DFT results

monoclinic NbMnO2S2 (space group Pm), at 8 GPa | PBEsol | lattice constant a: 5.004 Å | lattice constant b: 3.032 Å | lattice constant c: 5.180 Å | density: 5.154 g/cm³ | mean distance to the nearest neighbour: 2.016 Å | mean distance from the Nb site to its 3 nearest neighbours: 1.981 Å
orthorhombic CrNaK6As4 (space group Pmn2_1) | PBE | lattice constant a: 10.46 Å | lattice constant b: 9.237 Å | lattice constant c: 7.951 Å
cubic Hg4TeO7 (space group F-43m) | LDA | lattice constant a: 9.268 Å | density: 8.695 g/cm³
orthorhombic Al2Co3GeO8 (space group Imm2) | PBEsol | lattice constant a: 5.565 Å | lattice constant b: 5.801 Å | lattice constant c: 8.306 Å | density: 5.343 g/cm³ | mean distance to the nearest neighbour: 1.867 Å | shortest distance from Ge to its first shell of neighbours: 1.820 Å
rhombohedral ordered In0.4Ga0.6As (space group R3m), -2% biaxial strain in the (0001) plane | PBE | lattice constant a: 4.110 Å | lattice constant c: 51.95 Å | density: 5.333 g/cm³ | mean distance to the nearest neighbour: 2.522 Å | shortest distance from In to its first shell of neighbours: 2.592 Å | longest distance from In to its first shell of neighbours: 2.669 Å
orthorhombic AuCoGeSi (space group Pmn2_1), -2.4% biaxial strain in the (010) plane | PBEsol | lattice constant a: 3.486 Å | lattice constant b: 5.641 Å | lattice constant c: 5.836 Å | density: 10.32 g/cm³ | mean distance to the nearest neighbour: 2.360 Å | shortest distance from Au to its first shell of neighbours: 2.367 Å
monoclinic Ag3PO4 (space group C2/c), +2% biaxial strain in the (010) plane | PBE | lattice constant a: 10.47 Å | lattice constant b: 4.867 Å | lattice constant c: 10.28 Å | density: 5.932 g/cm³ | mean distance to the nearest neighbour: 1.832 Å | shortest distance from P to its first shell of neighbours: 1.566 Å [experimental value: unstrained Ag3PO4 (P-43n): density = 6.4 g/cm³]
monoclinic AgMo7 (space group C2/m), +2% biaxial strain in the (001) plane | PBEsol | lattice constant a: 5.538 Å | lattice constant b: 9.027 Å | lattice constant c: 5.394 Å | density: 10.24 g/cm³ | mean distance to the nearest neighbour: 2.681 Å | shortest distance from Mo to its first shell of neighbours: 2.671 Å
rhombohedral Ti2CSi (space group R-3m), at 2 GPa | PBE | lattice constant a: 3.043 Å | lattice constant c: 19.39 Å | density: 4.352 g/cm³ | mean distance to the nearest neighbour: 2.260 Å
LaMnCo (space group Imma) | PBE | lattice constant a: 5.400 Å | lattice constant b: 5.433 Å | lattice constant c: 7.096 Å | density: 8.064 g/cm³ | mean distance to the nearest neighbour: 2.715 Å | shortest distance from La to its first shell of neighbours: 2.924 Å
C54 TiSi2 (space group Fddd), +2% biaxial strain in the (001) plane | PBEsol | lattice constant a: 4.853 Å | lattice constant b: 8.341 Å | lattice constant c: 8.455 Å | density: 4.038 g/cm³ | mean distance to the nearest neighbour: 2.530 Å | shortest distance from Ti to its first shell of neighbours: 2.539 Å [experimental value: TiSi2 (Fddd): a = 4.8, b = 8.27, c = 8.55 Å (quoted from Rosenkranz and Frommeyer, on the paper's own axes); unstrained TiSi2 (Fddd): density = 4.12 g/cm³ (X-ray density)]
Sn2SbBr (space group Amm2), at 1.5 GPa | rVV10 | lattice constant a: 4.330 Å | lattice constant b: 4.462 Å | lattice constant c: 12.35 Å | density: 6.113 g/cm³ | mean distance to the nearest neighbour: 3.037 Å | mean distance from the Sb site to its first shell of neighbours: 2.933 Å
orthorhombic NiCo2Rh (space group Pmm2) | PBE | lattice constant a: 2.601 Å | lattice constant b: 4.143 Å | lattice constant c: 4.432 Å | density: 9.716 g/cm³ | mean distance to the nearest neighbour: 2.524 Å
H2SeO4 (space group P212121) | r2SCAN+D3(BJ) | lattice constant a: 4.567 Å | lattice constant b: 8.074 Å | lattice constant c: 8.221 Å | density: 3.177 g/cm³ | mean distance to the nearest neighbour: 1.260 Å | shortest distance from O to its first shell of neighbours: 1.011 Å [experimental value: a = 4.623, b = 8.181, c = 8.542 Å (diffraction, on the paper's own axes), density = 2.95 g/cm³ (288 K, printed as specific gravity)]
orthorhombic PbSc2S4 (space group Pnma), +2% uniaxial strain along [001] | PBE | lattice constant a: 11.68 Å | lattice constant b: 3.760 Å | lattice constant c: 14.03 Å | density: 4.585 g/cm³ | mean distance to the nearest neighbour: 2.652 Å | shortest distance from Sc to its first shell of neighbours: 2.570 Å [experimental value: PbSc2S4 (Pnma): a = 11.659, b = 3.753, c = 13.693 Å (diffraction, on the paper's own axes); unstrained PbSc2S4 (orthorhombic): density = 4.711 g/cm³ (X-ray density)]
RhNi2Cu2Al5 (space group Cm) | PBEsol | lattice constant a: 11.77 Å | lattice constant b: 4.046 Å | lattice constant c: 6.744 Å | density: 5.953 g/cm³ | mean distance to the nearest neighbour: 2.421 Å | β of the conventional cell: 123.1 °
monoclinic CoNa3F6 (space group P2_1/c) | PBE+U | lattice constant a: 5.560 Å | lattice constant b: 5.812 Å | lattice constant c: 9.636 Å | β of the conventional cell: 124.3 °
monoclinic Ga3Fe14Nd2C2 (space group C2/m) | PBE | lattice constant a: 9.787 Å | lattice constant b: 8.719 Å | lattice constant c: 6.521 Å | β of the conventional cell: 98.20 °
monoclinic NiCoPt6Si8 (space group Cm), +1% biaxial strain in the (001) plane | PBEsol | lattice constant a: 11.86 Å | lattice constant b: 7.142 Å | lattice constant c: 5.381 Å | density: 11.02 g/cm³ | mean distance to the nearest neighbour: 2.360 Å | shortest distance from Si to its first shell of neighbours: 2.310 Å
NbW2MoS8 (space group P3m1), at 1 GPa | PBE+D3(BJ) | lattice constant a: 3.178 Å | lattice constant c: 23.76 Å | density: 6.496 g/cm³ | mean distance to the nearest neighbour: 2.415 Å | shortest distance from W to its first shell of neighbours: 2.410 Å | longest distance from W to its first shell of neighbours: 2.410 Å
orthorhombic AlNiAuPt (space group Pmmm), at 9 GPa | PBEsol | lattice constant a: 3.655 Å | lattice constant b: 3.735 Å | lattice constant c: 3.901 Å | density: 14.90 g/cm³ | mean distance to the nearest neighbour: 2.613 Å | mean distance from the Ni site to its 12 nearest neighbours: 2.662 Å
tetragonal Zn6YNaP5 (space group I4mm) | PBE | lattice constant a: 3.889 Å | lattice constant c: 32.25 Å | density: 4.488 g/cm³ | mean distance to the nearest neighbour: 2.558 Å
rhombohedral CrPC (space group R-3m) | rev-vdW-DF2 | lattice constant a: 2.633 Å | lattice constant c: 32.63 Å | density: 4.831 g/cm³ | mean distance to the nearest neighbour: 2.062 Å | shortest distance from C to its first shell of neighbours: 1.581 Å | longest distance from C to its first shell of neighbours: 1.581 Å
SnGe3 (space group P-4m2) | PBEsol | lattice constant a: 4.167 Å | lattice constant c: 5.918 Å | density: 5.440 g/cm³ | mean distance to the nearest neighbour: 2.526 Å